Formula  Symmetry  System  measured  Functional  Remark  Result
diamond cubic Si  Fd-3m  -  smallest direct gap 3.4 eV (diamond, approximate)  PBE0@PBE  -  calculated min. direct gap 3.933 eV
SnPbSSe  R3m  (11-20) surface plane, slab thickness = 8.5 Å  -  HSE  -  calculated min. direct gap 1.702 eV
alpha-AgF2  Pbca  -  volume 13.59 Å³/atom (diffraction)  r2SCAN+D3(BJ)  -  volume 14 Å³ per atom
NiHfGeSi  P2$_{1}$/m  (010) surface plane, slab thickness = 3.7 Å  -  GGA-PBEsol  -  DOS near E$_{F}$ (about ±0.2 eV) 0.769 states/eV per atom
AlInNSb  P3m1  -  -  LDA  doubtful  Fermi velocity averaged over the Fermi surface 3.936 10⁵ m/s
MoSeS (molybdenum sulfoselenide)  P-3m1  Sb incorporated on the S sublattice (site 1 of 2), 1 out of 12  -  SCAN  doubtful: it includes the strain energy of another functional's geometry  substitutional energy 2.4 eV
HfN (hafnium(III) nitride)  Immm  -  -  PW91  -  DOS near E$_{F}$ (about ±0.4 eV) 0.297 states/eV per atom
HfMoN2  P-6m2  (11-20) surface, 6.0 Å film  -  GGA-PBEsol  -  DOS near E$_{F}$ (about ±0.2 eV) 0.894 states/eV per atom
ReMoS$_{4}$  Cm  nanosheet, 1 layer thick  -  PBE+D3(BJ)  -  formation energy from the elements -0.6 eV per atom
TiHfSi$_{2}$  -  thin film exposing the (010) face, thickness ≈ 10 Å, indices referred to the ordered cell  -  GGA-PBEsol  -  calculated energy band gap 0.0 eV
3R-NbS2  R3m  sheet, 3 layers  -  LDA  -  DOS near E$_{F}$ (about ±0.2 eV) 0.919 states/eV per atom
CeCu2Ge2  I4/mmm  Sb substituting for Ge, 1 in 10  -  GGA-PBE  doubtful  DOS near E$_{F}$ (about ±0.4 eV) 1.162 states/eV per atom; spin polarization near the Fermi level 62.52 %; total magnetization of the cell 3.864 μB
Bi$_{2}$Ba$_{2}$O$_{2}$Se$_{3}$  C2/m  S incorporated on the Se sublattice (6-fold site), 1 out of 9  -  MACE-MPA-0 (machine-learned potential)  -  substitutional energy 0.1 eV
Al$_{2}$AsSb  R3m  biaxially strained by +1.5% in the (0001) plane ({111} in cubic notation)  -  r²SCAN  -  calculated largest energy gap near the Fermi level 0.878 eV; calculated ε(lowest unoccupied) − ε(highest occupied) 0.878 eV
SiO$_{2}$ (silicon(IV) oxide)  P2$_{1}$  (100) surface plane, slab thickness = 8.7 Å  SiO2 (amorphous): mean surface energy 0.26 J/m² (siloxane (Si-O-Si) surface)  PET-OMAD-S+D3(BJ) (machine-learned potential)  -  surface energy σ 1.3 J/m2
Ge$_{4}$Si  C2/m  (001) surface plane, d$_{slab}$ = 11.0 Å, hydrogen termination  -  LDA  -  ionisation energy 4.8 eV